[r2SCAN meta-GGA] InAlO3 (indium aluminum oxide) (space group R-3c): reciprocal of the direction-averaged inverse hole effective mass = 6.223 m0
[DFT (PBEsol)] shandite-type Co3Sn2S2, -3% biaxial strain in (11-20), no Poisson relaxation: density of states within about 0.2 eV of the Fermi energy = 0.505 states/eV per atom, degree of spin polarisation around E_F = 20.74 %, maximum local spin moment = 0.294 μ_B, strain energy = 28.53 meV/atom, ⟨σ_∥⟩ (tension positive) = -10.68 GPa [experiment: unstrained Co3Sn2S2 (rhombohedral shandite, R-3m): ordered moment 0.3 μB (for Co, earlier transport measurements as cited)]